{"formula": "fluorite-type strontium difluoride", "xc": "PBEsol+SOC", "calculated smallest direct gap [eV]": 6.689}
{"formula": "B2 SiRu", "xc": "PET-OMat-S (machine-learned potential)", "G_Hill [GPa]": 117.8, "VRH-averaged elastic modulus E [GPa]": 305.2, "elastic stiffness coefficient c11 [GPa]": 493.7, "elastic stiffness coefficient c12 [GPa]": 126.0, "elastic stiffness coefficient c44 [GPa]": 86.75}
{"formula": "MnPtCo2", "sg": "P4mm", "xc": "revPBE", "magnetic moment per atom [μB per atom]": 1.7}
{"formula": "LaTi3Si4", "sg": "Pm", "case": "-2.4% biaxial strain parallel to (010)", "xc": "DFT (LDA)", "DOS within ~0.2 eV of E_F [states/eV per atom]": 0.580, "ΔE vs. the undeformed cell [meV per atom]": 13.01, "⟨σ_∥⟩ (tension positive) [GPa]": -5.139}
{"formula": "HfZr4NbN6", "sg": "Cm", "case": "+3% biaxial strain in (001), no Poisson relaxation", "xc": "DFT-r2SCAN", "⟨d_NN⟩ [Å]": 2.264, "minimum first-shell coordination distance d_min of Nb [Å]": 2.277, "d_max from Nb to its first coordination shell [Å]": 2.339}
{"formula": "Nb2WMoS8", "sg": "Cm", "xc": "PBE+D3(BJ)", "remark": "doubtful", "DOS within ~0.4 eV of E_F [states/eV per atom]": 0.438}
{"formula": "SnO2 (tin(IV) oxide)", "sg": "P3_221", "case": "at p = 8 GPa", "xc": "rigid-ion Morse (force field)", "mean atomic volume [Å3/atom]": 13, "experiment": "SnO2 (P42/mnm) at ambient pressure: volume 11.91 Å³/atom (diffraction)"}
{"formula": "GaBP2", "sg": "R3m", "case": "-1% biaxial strain parallel to (0001)", "xc": "DFT-PBE", "remark": "without LO-TO splitting", "top zone-centre optical mode [cm^-1]": 712}